* CoFeNiPd [Pmmm, #47]: PBE density of states N(E) averaged over approximately EF ± 0.2 eV 0.701 states/eV per atom, mean Fermi speed 3.676 10⁵ m/s, spin polarisation near the Fermi level -56.16 %, largest local magnetic moment (spin contribution) 2.850 Bohr magnetons
* Ag3Cu3SbSn [Pmm2, #25], at 8 GPa: PBEsol density of states N(E) averaged over approximately EF ± 0.2 eV 0.212 states/eV per atom
* NNb [Fm-3m, #225]: PBE density of states N(E) averaged over approximately EF ± 0.2 eV 0.501 states/eV per atom
* LaPd2 [P6/mmm, #191], ε_biax = +2% in the (0001) plane, all other strains zero: PBEsol density of states N(E) averaged over approximately EF ± 0.2 eV 0.594 states/eV per atom, mean Fermi speed 4.259 10⁵ m/s, ΔE vs. the undeformed cell 14.28 meV/atom, mean in-plane normal stress in the tension-positive convention 5.127 GPa
* HfN3Nb2 [P-3m1, #164]: LDA density of states N(E) averaged over approximately EF ± 0.2 eV 0.417 states/eV per atom
* CGeSiSn [P3m1, #156]: LAK density of states N(E) averaged over approximately EF ± 0.2 eV 0.019 states/eV per atom
* B2HfV [Pmn2_1, #31]: PBE density of states N(E) averaged over approximately EF ± 0.2 eV 0.417 states/eV per atom
* Cd2Sb2Sr [P-3m1, #164]: PBE density of states N(E) averaged over approximately EF ± 0.2 eV 0.031 states/eV per atom
* ordered PdGe0.5Si0.5 [Pmm2, #25]: PBEsol density of states N(E) averaged over approximately EF ± 0.2 eV 0.422 states/eV per atom, mean Fermi speed 6.773 10⁵ m/s
* Cd2Se2SnTe [P-3m1, #164], fixed SnGe2Se2Te cell: PBEsol density of states N(E) averaged over approximately EF ± 0.2 eV 0.136 states/eV per atom
* GaPbTe [R-3m], -0.5% biaxial strain in the (0001) plane: r2SCAN+rVV10 density of states N(E) averaged over approximately EF ± 0.2 eV 0.476 states/eV per atom, ΔE vs. the undeformed cell 0.249 meV/atom, mean in-plane normal stress in the tension-positive convention -0.312 GPa
* Au4V [I4/m, #87], under biaxial strain of -1.2% in the (110) plane: PBEsol density of states N(E) averaged over approximately EF ± 0.2 eV 0.976 states/eV per atom, spin polarisation near the Fermi level 70.73 %, largest local magnetic moment (spin contribution) 1.830 Bohr magnetons [experimental value: unstrained Au4V (I4/m): ordered moment = 1 μB (for V, pulsed-field magnetization)]
* CNNb2 [R-3m, #166], under biaxial strain of +0.75% in the (10-10) plane: PBE density of states N(E) averaged over approximately EF ± 0.2 eV 0.315 states/eV per atom, mean Fermi speed 7.182 10⁵ m/s
* B8CrMo [C2/m, #12], under biaxial strain of +2% in the (010) plane: PBE density of states N(E) averaged over approximately EF ± 0.2 eV 0.092 states/eV per atom
* BiS4V [P-6m2, #187], +1.6% [11-20] uniaxial strain: LDA density of states N(E) averaged over approximately EF ± 0.2 eV 0.821 states/eV per atom, spin polarisation near the Fermi level -27.19 %, largest local magnetic moment (spin contribution) 0.573 Bohr magnetons
* Ba2BiNbO6 [P4/mmm, #123]: LAK density of states N(E) averaged over approximately EF ± 0.2 eV 0.106 states/eV per atom
* ordered In0.25Al0.75 [P-6m2, #187]: WC (remark: doubtful) density of states N(E) averaged over approximately EF ± 0.2 eV 0.433 states/eV per atom, mean Fermi speed 11.62 10⁵ m/s
* Si3Sn [Cm]: PBE density of states N(E) averaged over approximately EF ± 0.2 eV 0.430 states/eV per atom
* AsBInSb [Pmm2, #25]: RPBE density of states N(E) averaged over approximately EF ± 0.2 eV 0.477 states/eV per atom, mean Fermi speed 6.189 10⁵ m/s
* Mo2W [Fmmm, #69], +3% [001] uniaxial strain: PBE density of states N(E) averaged over approximately EF ± 0.2 eV 0.575 states/eV per atom, mean Fermi speed 7.360 10⁵ m/s
* ReSe4Sn [P3m1, #156], at 4 GPa: LDA density of states N(E) averaged over approximately EF ± 0.2 eV 0.590 states/eV per atom, spin polarisation near the Fermi level 39.70 %, largest local magnetic moment (spin contribution) 0.658 Bohr magnetons
* GaPb3 [P6_3/mmc, #194], ε_biax = +3% in the (0001) plane, all other strains zero: PBE density of states N(E) averaged over approximately EF ± 0.2 eV 0.584 states/eV per atom, mean in-plane normal stress in the tension-positive convention 2.237 GPa
* RhRu [R-3m, #166], under biaxial strain of -0.75% in the (11-20) plane: PBEsol (remark: doubtful: the average over energy may be far from the value at the Fermi level itself, and can even change the other way) density of states N(E) averaged over approximately EF ± 0.2 eV 1.017 states/eV per atom
* Ag3Al5 [P4/mmm, #123], under biaxial strain of +1% in the (001) plane: LDA density of states N(E) averaged over approximately EF ± 0.2 eV 0.340 states/eV per atom